When CoNi2Cu (P3m1) is calculated with LDA, the calculated band gap is 0.00 eV.
We ran PET-MAD-S 1.6 (machine-learned potential) on Ru6MoTi (P-6m2) ((11-20) in-plane biaxial strain of -0.8%) and found that its volume is 13.9 Å³ per atom.
When InI (Cmcm) is calculated with rev-vdW-DF2, the mean electron mass is 0.23 electron masses.
When Ta2SeS (P-6m2) is calculated with PET-MAD-S 1.6 (machine-learned potential), the shear modulus (Hill average) is 54.77 GPa, the Young's modulus (Hill average) is 146.9 GPa, the elastic constant C11 is 184.5 GPa, the elastic constant C12 is 127.8 GPa, the elastic constant C13 is 136.4 GPa and the elastic constant C33 is 232.3 GPa.
When B4P2AsSb (Pmm2) (under uniaxial strain of +2% in the [001] direction, other dimensions fixed) is calculated with r²SCAN, the calculated smallest direct gap is 1.008 eV.
We ran r²SCAN on Os2ThSi2 (I4/mmm) and found that its lowest optical phonon at the zone centre (negative if imaginary) is 96.33 cm⁻¹.
When Pd4GeSi (P-6m2) is calculated with GGA-PBEsol, the density is 10.24 g/cm³, the mean distance to the nearest neighbour is 2.535 Å, the lattice constant a is 4.209 Å, the lattice constant c is 5.564 Å and the mean distance from the Pd site to its first shell of neighbours is 2.753 Å.
We ran PET-MAD-S 1.6 (machine-learned potential) on Sn3CGe2 (Cm) and found that its bulk modulus is 65 GPa.
When hexagonal boron nitride (initial structure: P63/mmc) is calculated with PBE0@PBE, the calculated smallest direct gap is 5.561 eV. Measurements on BN (hexagonal (layered), P63/mmc) find a smallest direct gap of 6.42 eV (film, 300 K, photocurrent excitation spectroscopy).
We ran HSE06@PBE on LaKTe2 (R-3m) and found that its calculated band gap is 2.17 eV.
When Cu2PI (P-6m2) (at 6 GPa) is calculated with LDA, the volume is 19.2 Å³ per atom.
When Ge2Ga2Te5 (P-3m1) is calculated with rev-vdW-DF2, the density of states within about 0.2 eV of the Fermi level is 0.384 states/eV per atom.
We ran GGA-PBEsol on TaBiPb2O6 (Pmm2) (at p = 1.5 GPa) (remark: doubtful) and found that its hole mass (harmonic mean over directions) is 1.232 m_e.
When W3MoS8 (P-6m2) (+0.75% shear strain between [1-100] and [0001]) is calculated with GGA-PBEsol, the calculated band gap is 0.79 eV. Experiment gives Mo0.25W0.75S2 (alloy, P63/mmc) an optical gap of 1.9 eV (1 layer, reflectance contrast at room temperature).
When VZr2HfSe8 (Amm2) is calculated with GGA-PBEsol, the energy of formation is -0.99 eV per atom.
When YSc2N3 (Immm) (at 4 GPa) is calculated with r²SCAN, the lowest optical phonon at the zone centre (negative if imaginary) is 182.7 cm⁻¹.
We ran SevenNet-l3i5 (machine-learned potential) on bct elemental tin (I4/mmm) (remark: doubtful: it relaxed to a cell whose proportions differ from the given one's by over 8%) and found that its bulk modulus is 46 GPa. When it is measured, the bulk modulus is 56.65 GPa (body-centered tetragonal, high-pressure phase, extrapolated to zero pressure, diamond anvil XRD).
When CuPt-ordered In2PAs ((0001) in-plane biaxial strain of +2%) is calculated with GGA-PBEsol, the lowest optical phonon at the zone centre (negative if imaginary) is 46.72 cm⁻¹.
We ran r²SCAN on TiSn2Pb3O9 (Pm) and found that its calculated smallest direct gap is 2.634 eV.
When GeZr2SnO8 (Amm2) is calculated with GGA-PBEsol (remark: doubtful), the hole mass (harmonic mean over directions) is 2.028 m_e.
When VTlC2 (R3m) is calculated with GGA-PBEsol, the density is 8.158 g/cm³, the mean distance to the nearest neighbour is 1.961 Å, the lattice constant a is 3.436 Å, the lattice constant c is 16.68 Å and the mean distance from the Tl site to its 4 nearest neighbours is 2.265 Å.
When cubic strontium titanium trioxide (Pm-3m) ((001) in-plane biaxial strain of -1.5%) is calculated with HSE, the calculated band gap is 3.19 eV. When unstrained SrTiO3 (Pm-3m) is measured, the band gap is 3.2 eV (bulk).
We ran WC+SOC on Zr2CSn MAX phase ((0001) in-plane biaxial strain of +1.5%) and found that its density of states within about 0.2 eV of the Fermi level is 0.388 states/eV per atom.
We ran GGA-PBE on gallium monoarsenide (under uniaxial strain of -3% in the [001] direction, other dimensions fixed) and found that its energy relative to the unstrained cell is 7.006 meV/atom and its uniaxial stress, positive in tension is -3.126 GPa.
We ran WC on ilmenite magnesium titanium trioxide and found that its calculated smallest direct gap is 3.550 eV. Experiment gives it a band gap of 3.7 eV (298 K).
When Sb2Te2ClI (P3m1) is calculated with PBE+D3(BJ), the calculated band gap is 0.60 eV.
When wurtzite cadmium monosulfide is calculated with GGA-PBE, the calculated band gap is 1.11 eV. Measurements on it find a band gap of 2.42 eV (wurtzite, at Γ).
We ran AM05 on tetragonal barium metatitanate (P4mm) (at p = 8 GPa) and found that its volume is 12.2 Å³ per atom. Experiment gives BaTiO3 (P4mm) at ambient pressure a volume of 12.86 Å³/atom (diffraction).
When a sheet of platinum ditelluride is calculated with r²SCAN, the electron affinity is 4.09 eV.
We ran GLLB-SC on ScGe2SbS5 (P3m1) and found that its mean electron mass is 0.75 electron masses.
When GaInPSb (Pmm2) (-2% biaxial strain in the (001) plane) is calculated with PET-OMAD-S (machine-learned potential), the volume is 26.3 Å³ per atom.
We ran Tersoff (force field) on ZnO (F-43m) (+5.4% shear strain between [001] and [110]) (remark: without LO-TO splitting) and found that its top optical phonon is 666 cm⁻¹. As measured, unstrained ZnO (P63mc) has a highest zone-centre phonon of 551.7 cm⁻¹ (single crystal, 10 K, inelastic neutron scattering).